Computed values

- lanthanum yttrium scandium telluride La$_3$Y$_2$ScTe$_6$ in C2/m, neutral V$_\text{Te}$ defect (next to 3 La, 2 Sc and 1 Y), 36-atom cell, from the pure elements: HSE06 (remark: doubtful: it includes the strain energy of another functional's geometry) E$_f$ 3.93 eV
- zirconium titanium arsenide ZrTiAs$_2$ in P$\bar{3}$m1, (11$\bar{2}$0) surface, 7.4 Å film: SG4 (remark: doubtful: it includes the strain energy of another functional's geometry) E$_{surf}$ 1.62 J/m²
- tantalum vanadium oxide TaVO$_5$ in P4/n: PET-OMAD-S (machine-learned potential) V/N 13.2 Å³/atom [observed: TaVO5 (Pnma): volume = 16.19 Å³/atom (diffraction)]
- intermetallic Ga$_2$Al in P4/mmm, neutral V$_\text{Ga}$ defect, 54-atom cell: r2SCAN mean outward relaxation of the nearest neighbours around the defect -0.069 Å, maximum host-atom displacement 0.170 Å
- Rh2Pd in P-3m1: HSE06 DOS within ~0.2 eV of E$_F$ 1.077 states/eV per atom, mean carrier speed at the Fermi energy 4.746 10⁵ m/s
- intermetallic TaIr$_3$ in R$\bar{3}$m: SevenNet-0 (machine-learned potential) compression modulus 319 GPa
- sodium manganese chloride NaMnCl$_3$ in R$\bar{3}$, neutral V$_\text{Mn}$ defect, 30-atom cell, from the pure elements: PBEsol E$_f$ 2.17 eV
- intermetallic HfZr$_2$Ru$_3$ in P$\bar{3}$m1: PBEsol min. optical phonon freq. at Γ (imag. as negative) 84.75 cm⁻¹